With GW (G0W0@r²SCAN), we obtain for InGaZnO<sub>4</sub> in R3m, no. 160 a calculated E<sub>g</sub> of 3.16 eV. Experimentally, InGaZnO4 (R-3m) has a band gap of 3.27 eV (powder, optical gap).

Calculations on MnFe2Si in Fm-3m (-0.75% uniaxial strain along [001]) with HSE06 (remark: doubtful) yield a V/N of 13.5 Å³ per atom. Measurements on unstrained MnFe2Si (Fm-3m) find a volume of 10.92 Å³/atom (diffraction).